Calculated properties

ScMnAlS4 [Imma, no. 74]
functional: LDA
highest spin magnetic moment among all atomic sites: 4.307 μ_B

ScZnCrO4 [Imma]
functional: LDA
highest spin magnetic moment among all atomic sites: 2.873 μ_B

perovskite CrMn2SbO6
functional: r2SCAN+rVV10
remark: not the ground state
highest spin magnetic moment among all atomic sites: 4.355 μ_B
experiment: ordered moment = 4.8 μB (for Mn, 2 K, neutron powder diffraction)

3R-LaCuO2, vanadium on the Cu site, 1 of 8 replaced
functional: r2SCAN+rVV10
remark: doubtful: differences from other cells or methods may come from unequal k-meshes, smearings or other settings
highest spin magnetic moment among all atomic sites: 1.475 μ_B

Ca2NiN2 [I4/mmm, no. 139], Pd on the Ni site, 1 of 6 replaced
functional: r²SCAN
highest spin magnetic moment among all atomic sites: 1.133 μ_B

U3O8 [P-62m], (10-10) surface, 5.9 Å film
functional: HSE06
highest spin magnetic moment among all atomic sites: 0.871 μ_B

DyAgTe2(001) surface [P-421m, no. 113], 4.7 Å thick
functional: HISS
highest spin magnetic moment among all atomic sites: 5.029 μ_B

NaCa3RuO6 [R-3c, no. 167]
functional: r²SCAN
remark: not the ground state
highest spin magnetic moment among all atomic sites: 1.755 μ_B

MgMnVP2O8F2 [P-1]
functional: r²SCAN
highest spin magnetic moment among all atomic sites: 3.803 μ_B

BiCrF6 [R-3, no. 148]
functional: AK13
highest spin magnetic moment among all atomic sites: 2.916 μ_B

MnGa2Se4 [I-4]
functional: LDA+U
highest spin magnetic moment among all atomic sites: 4.520 μ_B
experiment: ordered moment = 4.8 μB (for Mn, neutron powder diffraction at 4.2 and 3 K)

Na3MoO3F3 [R3, no. 146], neutral vacant F site, supercell size: 30 atoms
functional: r²SCAN
remark: doubtful: the result may have an error that comes from the set-up or the analysis
highest spin magnetic moment among all atomic sites: 0.346 μ_B

Bi4V2O11 [P-1], Mo substituting for V, 1 in 4
functional: HISS
remark: doubtful: differences from other cells or methods may come from unequal k-meshes, smearings or other settings
highest spin magnetic moment among all atomic sites: 0.504 μ_B

Cs2SrMnBr6(10-10) surface [P-3m1, no. 164], 13.3 Å thick
functional: r2SCAN+rVV10
highest spin magnetic moment among all atomic sites: 4.604 μ_B

Tl2PdHg2Cl8 [C2/m, no. 12], Ca on the Tl site, 1 of 4 replaced
functional: TASK
remark: doubtful
highest spin magnetic moment among all atomic sites: 0.466 μ_B

CaRuO3, (001) thin film, ~8 Å thick
functional: HSE03
highest spin magnetic moment among all atomic sites: 1.241 μ_B

NiBi2F8 [C2/m, no. 12]
functional: HISS
remark: not the ground state
highest spin magnetic moment among all atomic sites: 1.826 μ_B

KCrSeTe [R3m, no. 160]
functional: r²SCAN
highest spin magnetic moment among all atomic sites: 3.241 μ_B

C3Se2Cl4 [P21/m, no. 11], neutral vacant C site (next to 2 C), supercell size: 36 atoms
functional: r2SCAN+D3(BJ)
highest spin magnetic moment among all atomic sites: 0.468 μ_B

MgInVCl6 [P312, no. 149]
functional: PBEsol
remark: doubtful: the result may have an error that comes from the set-up or the analysis
highest spin magnetic moment among all atomic sites: 1.814 μ_B

CrGa2AlO6 [R3, no. 146]
functional: PBEsol
highest spin magnetic moment among all atomic sites: 2.499 μ_B

triclinic CuWO4(110) surface, 10.3 Å thick
functional: r²SCAN
remark: not the ground state
highest spin magnetic moment among all atomic sites: 0.713 μ_B

Sr2IrGaO6 [C2/m]
functional: HSE12
highest spin magnetic moment among all atomic sites: 1.077 μ_B

ordered YOBr0.5I0.5 [P4mm, no. 99], Se on the Br site, 1 of 4 replaced
functional: HSE06+D3(BJ)
remark: doubtful: differences from other cells or methods may come from unequal k-meshes, smearings or other settings
highest spin magnetic moment among all atomic sites: 0.725 μ_B

In5AlAs3Sb3 [Pm, no. 6], neutral In-on-As antisite (site 1 of 3), supercell size: 24 atoms
functional: PBEsol
highest spin magnetic moment among all atomic sites: 0.002 μ_B

Cd2MnHgTe4 [Pmm2]
functional: r²SCAN
highest spin magnetic moment among all atomic sites: 4.498 μ_B

Gd3Cu3Sb4 [I-43d, no. 220]
functional: r2SCAN50
highest spin magnetic moment among all atomic sites: 7.104 μ_B

Na2FeBr4 [Cmmm, no. 65]
functional: r²SCAN
highest spin magnetic moment among all atomic sites: 3.632 μ_B

Rb2VSe5(001) surface [C2, no. 5], 4.9 Å thick
functional: r2SCAN+rVV10
remark: not the ground state
highest spin magnetic moment among all atomic sites: 1.087 μ_B

Y2CI2 [P-3m1, no. 164], neutral vacant C site, supercell size: 45 atoms
functional: LDA
highest spin magnetic moment among all atomic sites: 0.000 μ_B

RhCo3Al4 [P4/mmm], neutral Al-on-Rh antisite, 32-atom cell
functional: PBEsol
highest spin magnetic moment among all atomic sites: 0.224 μ_B

Hf2VS4Te2 [C2/m, no. 12], atomically thin sheet, 1-layer slab
functional: PBEsol+SOC
highest spin magnetic moment among all atomic sites: 1.451 μ_B
largest magnitude of the atomic orbital moment μ_L: 0.038 μ_B